First-principles data

formula & symmetry & system & functional & remark & result & experiment \\
\hline
Fe$_{4}$Ni$_{3}$ intermetallic & C2/m & (110) surface, 3.9 Å thick film & RPBE & doubtful: it includes the strain energy of another functional's geometry & E$_{surf}$ 2.3 J/m2 & - \\
orthorhombic NiGe & Pnma & - & DFT (LDA) & - & atomic volume 13 Å^3/atom & volume 13.40 Å³/atom (diffraction) \\
InGaSb$_{2}$ (indium gallium antimonide) & I$\bar{4}$2d & - & PET-OMAD-S (machine-learned potential) & - & VRH shear modulus G 21.87 GPa; modulus of elasticity (Hill average) 56.38 GPa; elastic constant C$_{11}$ 63.71 GPa; elastic constant C$_{12}$ 35.56 GPa; elastic constant C$_{13}$ 34.89 GPa; elastic constant C$_{33}$ 62.77 GPa & - \\
MnP-type PtSi & - & - & DFT (r2SCAN) & doubtful: it includes the strain energy of another functional's geometry & heat of formation -0.7 eV atom⁻¹ & formation enthalpy -120 kJ/mol (298.15 K) \\
AlBAs$_{2}$ & P$\bar{4}$m2 & - & DFT-PBE & - & calculated energy gap 0.6 eV & - \\
ZnInGaTe$_{4}$ (zinc indium gallium telluride) & I$\bar{4}$ & - & DFT-PBEsol & - & atomic volume 31 Å^3/atom & - \\
NbNiSi (niobium nickel silicide) & F$\bar{4}$3m & substitutional Zr on the Nb site, 1 of 8 replaced & DFT-PBEsol & doubtful: it includes the strain energy of another functional's geometry & substitution energy E$_{sub}$ -1.5 eV & - \\
FeCoPd intermetallic & I4mm & - & EAM (force field) & - & VRH shear modulus G 44.97 GPa; modulus of elasticity (Hill average) 123.7 GPa; elastic constant C$_{11}$ 257.9 GPa; elastic constant C$_{12}$ 112.9 GPa; elastic constant C$_{13}$ 160.4 GPa; elastic constant C$_{33}$ 159.3 GPa & - \\
Si-II & - & - & DFT-PBEsol & - & atomic volume 15 Å^3/atom & Si (Fd-3m): volume 20.02 Å³/atom (300 K, diffraction) \\
MgS (magnesium sulfide) & - & (001) thin film, around 10 angstroms thick, outermost magnesium swapped out for calcium & HSE06@PBE & - & calculated energy gap 3.9 eV & - \\
Ga$_{2}$TeSe & P$\bar{3}$m1 & 2D sheet, layer count 1 & PBE+D3(BJ) & - & avg. NN distance r$_{NN}$ 2.514 Å; thickness between the outermost atoms 4.908 Å; lattice parameter along the a axis 3.930 Å & - \\
Sc4In3N7 & C2/m & neutral In vacancy (site 2 of 2), 42-atom cell, from the pure elements & DFT-PBE & - & ΔE$_{f}$ 3.9 eV & - \\
H$_{4}$MgCdO$_{4}$ & C2/m & - & SevenNet-0+D3(BJ) (machine-learned potential) & - & VRH shear modulus G 24.88 GPa; modulus of elasticity (Hill average) 64.73 GPa; highest Gamma-point phonon wavenumber of the calculated cell 3772 1/cm; enthalpy of mixing ΔH$_{mix}$ from the P$\bar{3}$m1 end members H$_{2}$CdO$_{2}$ and H$_{2}$MgO$_{2}$ 8.185 meV per atom; Voigt-Reuss-Hill Poisson ratio ν$_{VRH}$ 0.301 & - \\
ScGaN$_{2}$ (scandium gallium nitride) & P3m1 & neutral vacant Ga site, 36-atom host supercell, chemical potentials taken from the elemental phases & AM05 & doubtful: it includes the strain energy of another functional's geometry & ΔE$_{f}$ 7.2 eV & - \\
Nb3Au & Pm-3n & - & PET-OMAD-S (machine-learned potential) & - & polycrystalline longitudinal sound velocity 4.699 km/s; transverse sound velocity v$_{t}$ of the polycrystalline aggregate 2.200 km/s; θ$_{D}$ from elastic constants 285.0 K & Debye temperature 280 K (A15, calorimetric) \\
ZrTiCu$_{2}$ intermetallic & P4/mmm & - & DFT-PBE & - & calculated energy gap 0.0 eV & - \\
Hf$_{3}$ZrO$_{8}$ (hafnium zirconium oxide) & Pmm2 & - & hybrid DFT (HSE06) & - & calculated width of the largest electronic gap close to E$_{F}$ 6.134 eV; calculated energy gap between occupied and unoccupied states 6.134 eV & - \\
Ag$_{3}$Cd intermetallic & P6$_{3}$/mmc & (0001) surface, 7.1 Å thick film & DFT-PBE & doubtful: it includes the strain energy of another functional's geometry & E$_{surf}$ 0.6 J/m2 & - \\
MgHg$_{2}$ intermetallic & I4/mmm & (110) surface, 8.3 Å thick film & DFT-PBEsol & doubtful: it includes the strain energy of another functional's geometry & E$_{surf}$ 0.5 J/m2 & - \\
In4SbAs3 & P-43m & - & PET-OMat-S (machine-learned potential) & - & transverse sound velocity v$_{t}$ of the polycrystalline aggregate 2.077 km/s; θ$_{D}$ from elastic constants 218.6 K & - \\
delta-AuSn & - & (10$\bar{1}$0) surface, 11.3 Å thick film & DFT-PBE & - & mean density of states in a window of roughly ±0.2 eV centred on E$_{F}$ 0.492 states/eV per atom & - \\
AlFe$_{2}$Co$_{3}$ intermetallic & P$\bar{3}$m1 & - & MACE-MPA-0 (machine-learned potential) & - & VRH shear modulus G 106.0 GPa; modulus of elasticity (Hill average) 271.9 GPa; highest Gamma-point phonon wavenumber of the calculated cell 346.8 1/cm; enthalpy of mixing ΔH$_{mix}$ from the Pm$\bar{3}$m end members FeCo and AlCo 1.724 meV per atom & - \\
CaSr$_{3}$ intermetallic & Pm$\bar{3}$m & (111) surface, 6.8 Å thick film & PW91 & - & workfunction 1.1 eV & - \\
OsSbSe & P2$_{1}$/c & (001) surface, 8.8 Å thick film & HSEsol & - & calculated energy gap 0.0 eV & - \\
Cd2HgSTe2 & Imm2 & - & PET-OMat-S+D3(BJ) (machine-learned potential) & without LO-TO splitting & highest optical phonon frequency at Γ 237 1/cm & - \\
Bi$_{2}$Te$_{3}$ (bismuth telluride) & R$\bar{3}$m & 2D sheet, 2L & PBE0@PBE & - & valence band maximum below the vacuum level 5.4 eV & Bi2Te3 (R-3m): ionisation energy 5.3 eV (photoemission threshold) \\
rhombohedral graphite (C) & - & 2D sheet, 4L & r²SCAN+rVV10 & - & cleavage energy E$_{cl}$ 0.4 J/m2 & - \\
orthorhombic Ta$_{3}$N$_{5}$ & - & (001) surface, 5.1 Å thick film & HSE06@PBE & - & EA 4.0 eV & - \\
Ta$_{2}$Nb$_{3}$CN$_{4}$ & I4/mmm & (110) surface, 4.4 Å thick film & DFT-PBEsol & - & mean density of states in a window of roughly ±0.2 eV centred on E$_{F}$ 0.563 states/eV per atom & - \\
ScCu2AlO4 & C2/m & (010) surface, 6.1 Å film & DFT-PBEsol & - & EA 2.6 eV & - \\
A15 Nb3Ge & Pm-3n & neutral Nb-on-Ge antisite, 32-atom cell, Ge-rich & SevenNet-0 (machine-learned potential) & - & ΔE$_{f}$ 2.3 eV & - \\
2H-MoTe2 & P63/mmc & Fe substituting for Mo, under +2% of biaxial strain in the (0001) plane, 1 in 8 & rev-vdW-DF2 & - & substitution energy E$_{sub}$ 1.5 eV & - \\